Within HSEsol+SOC, Ta2CN [P-3m1] is found to have a volume of 10.9 Å³ per atom.
Within HSE06+D3(BJ), Nb4C2SeSTe2 [Cm] (+1.5% biaxial strain in the (100) plane) is found to have a density of states within about 0.2 eV of the Fermi level of 0.121 states/eV per atom, an energy relative to the unstrained cell of 7.273 meV/atom and a mean in-plane stress, positive in tension of 4.609 GPa.
Within MS-B86bl, L12 Ni₃Au is found to have a density of states within about 0.2 eV of the Fermi level of 1.386 states/eV per atom, a mean Fermi velocity of 2.232 10⁵ m/s, a spin polarisation near the Fermi level of -77.43 % and a largest spin moment on one atom of 0.716 μB.
TaAl2W6Ti3 [Imm2] was studied in GGA-PBEsol, where its density of states within about 0.4 eV of the Fermi level equals 0.812 states/eV per atom, its shear modulus (Hill average) equals 75.37 GPa, its Young's modulus (Hill average) equals 201.1 GPa, its highest zone-centre vibration of the computed cell equals 340.2 cm⁻¹, its energy of mixing from TaW2Ti and AlW2Ti in the Imm2 structure equals 17.99 meV/atom and its Poisson's ratio (Hill average) equals 0.334.
FePb₂O₂F₂ [I4/mmm] was studied in r²SCAN, where its volume equals 15.5 Å³ per atom.
Within r²SCAN, VMoN2 [P-3m1] is found to have a volume of 9.3 Å³ per atom.
Within DFT-LDA, HgSe [P4₂/mnm] is found to have a volume of 29.7 Å³ per atom. In the lab, HgSe (F-43m) shows a volume of 28.15 Å³/atom (diffraction).
Within GGA-PBEsol, zinc blende BeTe (-1.5% uniaxial strain along [110]) (remark: without LO-TO splitting) is found to have a top optical phonon of 482 cm⁻¹. Experimentally, BeTe (F-43m) has a highest zone-centre phonon of 461 cm⁻¹ (film, Raman scattering).
PtRbO₆I [P312] was studied in GW (G0W0 from PBEsol), where its calculated band gap equals 3.98 eV.
half-Heusler LiZnAs [F-43m] (-2% uniaxial strain along [110]) was studied in HSE, where its calculated smallest direct gap equals 1.582 eV. Experiment gives unstrained LiZnAs (F-43m) a band gap of 1.51 eV (300 K, optical absorption edge).
LiCuGa2Se4 [I-42m] was studied in PET-OMat-S (machine-learned potential), where its volume equals 23.0 Å³ per atom.
Within r²SCAN, GaNiSc [P6₃/mmc] is found to have a volume of 15.5 Å³ per atom.
Ag₂CuSr₃As₃ [R32] was studied in HSE12s, where its volume equals 24.7 Å³ per atom.
Within mBEEF, GaBaPO [P3m1] is found to have a volume of 21.9 Å³ per atom.
BeGePAs [I2₁2₁2₁] was studied in DFT-LDA, where its volume equals 18.0 Å³ per atom.
Within PET-OMat-S (machine-learned potential), SnAlCu [F-43m] is found to have a longitudinal speed of sound in a polycrystal of 4.136 km/s, a transverse speed of sound in a polycrystal of 2.042 km/s and an elastic Debye temperature of 256.2 K.
Within HSE, LiCuPt₂ [Pmmm] (remark: without LO-TO splitting) is found to have a top optical phonon of 417 cm⁻¹.
Within AM05, CaAs2 [P21/m] is found to have an energy of formation of -0.78 eV per atom.
MgBa₃O [Pm-3m] (+2% biaxial strain in the (001) plane, other dimensions held) was studied in SOGGA, where its density of states within about 0.2 eV of the Fermi level equals 1.006 states/eV per atom, its energy relative to the unstrained cell equals 4.216 meV/atom and its mean in-plane stress, positive in tension equals 1.103 GPa.
Al₂AuAgS₄ [I-4] was studied in HSE (remark: doubtful: the cell and its end members may not have kept one structure), where its energy of mixing from AgAlS2 and AuAlS2 in the I-42d structure equals -0.393 meV/atom.
Within MS-B86bl, PtCu2Al [P4/mmm] is found to have a density of states within about 0.2 eV of the Fermi level of 0.387 states/eV per atom and a mean Fermi velocity of 6.590 10⁵ m/s.
Within PET-OMat-S (machine-learned potential), Hf2CN4 [P-3m1] (-1% uniaxial strain along [0001]) is found to have an energy relative to the unstrained cell of 1.068 meV/atom and a uniaxial stress, positive in tension of -2.733 GPa.
Within GGA-PBEsol, In₅GaP₅Bi [Pmm2] (remark: without LO-TO splitting) is found to have a top optical phonon of 320 cm⁻¹.
MgHg3S4 [P-43m] was studied in GGA-PBEsol, where its bulk modulus equals 59 GPa.
Within BLYP, CrTiSe₂ [P-31m] (remark: doubtful) is found to have a density of states within about 0.4 eV of the Fermi level of 0.696 states/eV per atom, a spin polarisation near the Fermi level of -10.82 % and a largest spin moment on one atom of 3.377 μB.
Within MACE-MPA-0 (machine-learned potential), CaSr₃SO₃ [Pm-3m] is found to have an energy of formation of -2.45 eV per atom.
Within GGA-PBEsol, VAg4 [C2/m] is found to have a density of states within about 0.4 eV of the Fermi level of 0.735 states/eV per atom, a shear modulus (Hill average) of 44.28 GPa, a Young's modulus (Hill average) of 118.3 GPa, a highest zone-centre vibration of the computed cell of 205.0 cm⁻¹, a largest spin moment on one atom of 2.407 μB and a Poisson's ratio (Hill average) of 0.336.
GeSi5 [I-4m2] (at 2 GPa) was studied in r²SCAN, where its volume equals 20.1 Å³ per atom.
Ru2NiGa3 [P4/mmm] was studied in r²SCAN, where its volume equals 13.0 Å³ per atom.
Within r²SCAN, Al6WO12 [R-3] (at 2 GPa) is found to have a lowest optical phonon at the zone centre (negative if imaginary) of 193.6 cm⁻¹, a mean electronic relative permittivity of 3.928, a long-wavelength refractive index (mean over directions) of 1.982 and a birefringence (extraordinary less ordinary index) of -0.036.
Within LDA (VWN), Cs₂TeCl₄I₂ [I4/mmm] is found to have a calculated band gap of 1.72 eV.
NbMoY₂Si₂ [P-4m2] was studied in PET-OMat-S (machine-learned potential), where its volume equals 20.1 Å³ per atom.